Computed values

YSc₂InN₄(100) surface (space group I4/mmm), d_slab = 9.3 Å | HSEsol (remark: doubtful: the k-points may have missed a band edge, or a crossing of bands) | computed energy band gap 2.1 eV
fergusonite YNbO4 (space group C2/c) | PET-MAD-S 1.6 (machine-learned potential) | cell volume per atom 12 Å3/atom [observed: volume = 12.22 Å³/atom (diffraction)]
Hg₂ZnTe₃, (010) surface slab, film thickness ~13 Å, {110}-oriented with respect to the parent cubic axes, Se in place of the outermost Te | RPBE+D3 | computed smallest direct gap 0.626 eV
cadmium germanium nitride (space group P3m1) | PBEsol | B0 129 GPa
HfSSe (space group P3m1), nanosheet, number of layers: 2 | PBE+D3(BJ) | ionization energy 5.7 eV
indium monotelluride, neutral missing indium atom in a sheet, 36-atom cell, Te-rich growth conditions | MACE-MPA-0 (machine-learned potential) | E_form 1.0 eV
NbReSi₄ (space group C2/m) | PBE | a 8.568 angstrom | b-axis length 3.231 angstrom | cell parameter along the c axis 6.509 angstrom | crystal density 7.795 g/cm3 | mean NN distance 2.636 angstrom | β (conventional cell) 112.2 °
SnSi₅C₆ (space group P3m1), aluminum substituting for tin, 1 out of 4 | PBEsol (remark: doubtful) | substitution energy -2.2 eV